Computed values

Within DFT (LDA), indium monotelluride in #194 is found to have a volume of 34.5 Å^3/atom. In experiments on InTe (Fm-3m), the volume is 29.22 Å³/atom (diffraction).